DFT results

We ran WC on YLa<sub>2</sub>O<sub>3</sub> [P-3m1] and found that its atomic volume is 15 Å³/atom.
When TiHf<sub>3</sub>C<sub>4</sub> [Pm-3m] is calculated with LAK, the atomic volume is 12 Å³/atom.
When CdLaSi [Cmcm] is calculated with AM05, the atomic volume is 24 Å³/atom.
We ran SOGGA11 on In<sub>2</sub>VTi<sub>3</sub> [P4/mmm] (at 10 gigapascals) and found that its atomic volume is 17 Å³/atom.
When CuNiRhHf [Pmmm] is calculated with hybrid DFT (HSE06), the atomic volume is 14 Å³/atom.
When Mg<sub>2</sub>SrP<sub>2</sub>O<sub>8</sub> [P-3] is calculated with DFT (PBEsol), the atomic volume is 14 Å³/atom.
We ran DFT (LDA) on Be<sub>2</sub>Si<sub>2</sub>P<sub>3</sub>As [C2] and found that its atomic volume is 17 Å³/atom.
We ran DFT (r2SCAN) on NiPdSi<sub>2</sub> [Pmn2<sub>1</sub>] and found that its atomic volume is 13 Å³/atom.
When Hg<sub>3</sub>CdSTe<sub>3</sub> [Amm2] is calculated with r²SCAN+D4, the atomic volume is 32 Å³/atom.
When dihafnium selenide [P6<sub>3</sub>/mmc] is calculated with optB88-vdW, the atomic volume is 21 Å³/atom.
When Mn5Rh [P-62m] is calculated with DFT (PBEsol), the atomic volume is 11 Å³/atom.
When K2Na2SSe [P4mm] is calculated with hybrid DFT (HSE06), the atomic volume is 28 Å³/atom.
We ran DFT (r2SCAN) on Ga<sub>2</sub>CuLaMg [I-4m2] and found that its atomic volume is 20 Å³/atom.
We ran DFT (r2SCAN) on SnAuPd<sub>2</sub> [Fm-3m] and found that its atomic volume is 17 Å³/atom.
When AlIn<sub>3</sub>As<sub>4</sub> [Amm2] is calculated with MACE-MPA-0 (machine-learned potential), the atomic volume is 28 Å³/atom.
We ran MACE-MPA-0 (machine-learned potential) on MoNbVP<sub>3</sub> [R3] and found that its atomic volume is 14 Å³/atom.
When TaVAl [Imma] is calculated with hybrid DFT (HSE06), the atomic volume is 15 Å³/atom.
When Mg2HfZr7Zn2 [I4mm] is calculated with PET-OMat-S (machine-learned potential), the atomic volume is 22 Å³/atom.
When rock-salt tin(II) selenide [Fm-3m] is calculated with DFT (r2SCAN), the atomic volume is 27 Å³/atom. Experiment gives SnSe (Fm-3m) a volume of 27.27 Å³/atom (diffraction).
We ran PET-OMat-S (machine-learned potential) on Sc<sub>2</sub>YS<sub>3</sub> [P-3m1] and found that its atomic volume is 19 Å³/atom.
We ran DFT (r2SCAN) on SnOsNbLi [F-43m] and found that its atomic volume is 16 Å³/atom.
When Ni<sub>3</sub>Ta [P6<sub>3</sub>/mmc] is calculated with DFT (r2SCAN), the atomic volume is 12 Å³/atom. Measurements on Ni3Ta (Pmmn) find a volume of 12.34 Å³/atom (diffraction).
We ran PET-OMat-S (machine-learned potential) on HgTe [F-43m] (+1% uniaxial strain along [111]) and found that its atomic volume is 37 Å³/atom. Experiment gives unstrained HgTe (F-43m) a volume of 33.50 Å³/atom (diffraction).
We ran PET-OMAD-S (machine-learned potential) on Si<sub>5</sub>C [I-4m2] (at 5 gigapascals) and found that its atomic volume is 16 Å³/atom.
When Hg<sub>2</sub>CdMgTe<sub>4</sub> [P-42m] is calculated with vdW-DF3-opt2, the atomic volume is 35 Å³/atom.
When WV<sub>6</sub>Ge [Pm-3] is calculated with r²SCAN+SOC, the atomic volume is 14 Å³/atom.
When PO<sub>2</sub> [Im-3] is calculated with SCAN+rVV10, the atomic volume is 14 Å³/atom.
We ran MACE-MPA-0 (machine-learned potential) on Zn4Cu [I4/mmm] and found that its atomic volume is 14 Å³/atom.
When Pt<sub>3</sub>Hf<sub>5</sub> [P-4m2] is calculated with DFT (r2SCAN), the atomic volume is 19 Å³/atom.
When GaAg<sub>3</sub>Ca<sub>2</sub> [Cm] is calculated with PET-OMat-S (machine-learned potential), the atomic volume is 23 Å³/atom.
When Zn<sub>6</sub>CdS<sub>7</sub> [R3m] is calculated with PET-MAD-S 1.6+D3(BJ) (machine-learned potential), the atomic volume is 20 Å³/atom.
When Ga<sub>2</sub>InAlAs<sub>3</sub>Sb [Amm2] is calculated with hybrid DFT (HSE06), the atomic volume is 26 Å³/atom.